Calculated properties

ZnCd3Se2Te2 (space group Cmm2) / PET-OMat-S (machine-learned potential) / G_Hill 16.22 GPa / Young's modulus (Voigt–Reuss–Hill average) 42.93 GPa / isotropic Poisson ratio (VRH) 0.324 / aggregate compressional wave velocity VP 3.392 km/s / transverse elastic wave velocity in the polycrystal 1.732 km/s / θD from the mean sound velocity 183.3 K
SrHgSn (space group P6_3mc) / DFT-r2SCAN / lowest optical-branch frequency at the BZ center (negative for an imaginary mode) 45.57 cm-1
Cs2PtF6 (space group Fm-3m) / DFT-HSE06 / average volume per atom 21 Å³ per atom
Ti6Al2C (space group P-62m) / DFT-PBEsol / DOS within ~0.2 eV of EF 0.730 states/eV per atom / G_Hill 96.32 GPa / Young's modulus (Voigt–Reuss–Hill average) 235.4 GPa / C11 256.1 GPa / C12 74.69 GPa / C13 90.58 GPa
SrAl2Te4 (space group I422), -2.25% biaxial strain in the (001) plane / DFT-PBEsol (remark: without LO-TO splitting) / highest optical phonon frequency at Γ 342 cm-1
TaNbVN3 (space group P3) / PET-OMat-S (machine-learned potential) / lowest optical-branch frequency at the BZ center (negative for an imaginary mode) 155.7 cm-1
GaBr (space group C2/m) / HSE06+D3(BJ) / average volume per atom 31 Å³ per atom
Zr4N (space group Cmmm) / HSE12s / DOS within ~0.2 eV of EF 0.370 states/eV per atom
α-Bi2Se3, +2.4% uniaxial strain along [11-20] / HSE06+D3(BJ) / lowest optical-branch frequency at the BZ center (negative for an imaginary mode) 43.22 cm-1
HfNbSi2C4 (space group P3m1), -2.25% biaxial strain in the (0001) plane / optB88-vdW / DOS within ~0.2 eV of EF 0.387 states/eV per atom / E(ε) − E(0) 14.36 meV/atom / mean biaxial stress (tension positive) -8.245 GPa
KBeP (space group P-6m2) / HSEsol / calculated VBM–CBM gap 1.8 eV
chalcostibite CuSbS2 / DFT-HSE06 / average volume per atom 21 Å³ per atom [observed: volume 20.69 Å³/atom (diffraction)]